First-principles data

1. ZnPbTi4N2 (space group No. 187), -0.8% biaxial strain in the (0001) plane: DFT-HSE06 volume 14 Å³ per atom
2. Ru5Pt4 (space group No. 139): DFT-PBEsol volume 14 Å³ per atom
3. C22H10Cl4N2 (space group P-1), at 3 GPa: HSE06+D3 volume 11 Å³ per atom [measured: C22H10Cl4N2 (P-1) at ambient pressure: volume = 12.57 Å³/atom (174 K, diffraction)]
4. Hf2STe3 (space group C2/m), +3% biaxial strain in the (100) plane: r2SCAN+D3(BJ) volume 31 Å³ per atom
5. Ti2Pt6B (space group No. 225): DFT-PBEsol volume 14 Å³ per atom
6. In2Ga2P3As (space group Pm), -0.75% biaxial strain in the (001) plane: r2SCAN+rVV10 volume 23 Å³ per atom
7. Li2CrBr4 (space group No. 12): CHGNet 0.3.0 (machine-learned potential) volume 24 Å³ per atom
8. ordered Hf0.5Ti1.5N (space group No. 99), +1.5% uniaxial strain along [001]: DFT-HSE06 volume 13 Å³ per atom
9. Nb2Au (space group No. 140): SevenNet-l3i5 (machine-learned potential) volume 19 Å³ per atom
10. PbMoO4 (space group No. 141): DFT-HSE06 volume 17 Å³ per atom [measured: PbMoO4 (I41/a): volume = 14.90 Å³/atom (diffraction)]
11. Co2OS (space group I-42d): DFT-PBEsol (remark: not the ground state; doubtful) volume 12 Å³ per atom
12. LaIrPdSb2 (space group No. 129): DFT-PBEsol volume 22 Å³ per atom
13. ordered Sc0.75In0.25N (space group No. 15): DFT-PBEsol volume 12 Å³ per atom
14. CH8N4O4Te (space group No. 2): SevenNet-0+D3(BJ) (machine-learned potential) volume 10 Å³ per atom
15. Hf2Nb2Ge3 (space group No. 12): DFT-PBEsol volume 18 Å³ per atom
16. Cd2GeSiN4 (space group No. 121): DFT-PBEsol volume 12 Å³ per atom
17. LiBSe2 (space group No. 122), -0.5% uniaxial strain along [001]: rSCAN volume 18 Å³ per atom
18. Ir2NiRhAl2 (space group P4mm), at 5 GPa: PET-MAD-S 1.6 (machine-learned potential) volume 13 Å³ per atom
19. TiV2Mo (space group No. 225): MACE-MPA-0 (machine-learned potential) volume 15 Å³ per atom
20. In2SnSe (space group No. 31): DFT-r2SCAN volume 33 Å³ per atom
21. Al6NP4As (space group No. 156), at 4 GPa: MS1 volume 19 Å³ per atom
22. Ti4CoAl3 (space group No. 8), +0.5% biaxial strain in the (001) plane: PET-OMat-S (machine-learned potential) volume 16 Å³ per atom
23. CdAl2O4 (space group No. 74), +3% biaxial strain in the (001) plane: DFT-r2SCAN volume 11 Å³ per atom
24. Sr2LaRuO6 (space group No. 2): DFT-PBEsol volume 14 Å³ per atom